First-principles data

Task: estimate the r2SCAN meta-GGA result for LiRh2As (Fm-3m) (at 12 GPa).
Answer: atomic volume 12 Å³/atom

Task: estimate the EAM (force field) result for trigonal Al2Cu (No. 164) (+0.5% uniaxial deformation along [1-100]) (remark: doubtful: it relaxed to a cell whose proportions differ from the given one's by over 8%).
Answer: atomic volume 14 Å³/atom
Experiment gives unstrained Al2Cu (I4/mcm) a volume of 14.96 Å³/atom (diffraction).

Task: estimate the MACE-MPA-0 (machine-learned potential) result for CuPt-type In0.5Ga0.5As.
Answer: atomic volume 27 Å³/atom

Task: estimate the DFT (PBEsol) result for orthorhombic CaCd2S3 (No. 65).
Answer: atomic volume 24 Å³/atom

Q: What does DFT (PBEsol) give for ZrWSi2 (Pmmm) (at 3 GPa)?
A: The atomic volume is 16 Å³/atom.

Q: What does r2SCAN meta-GGA give for tetragonal SrAl2PbO6 (No. 123) (at p = 6 GPa)?
A: The atomic volume is 10 Å³/atom.

Q: What does DFT (PBEsol) give for monoclinic GaAlB2N4 (No. 8) (-3% uniaxial deformation along [001])?
A: The atomic volume is 8 Å³/atom.

Task: estimate the MACE-MPA-0 (machine-learned potential) result for orthorhombic Nb4Zn3Al6Si3 (No. 25) ((010) plane strained biaxially by +2%).
Answer: atomic volume 15 Å³/atom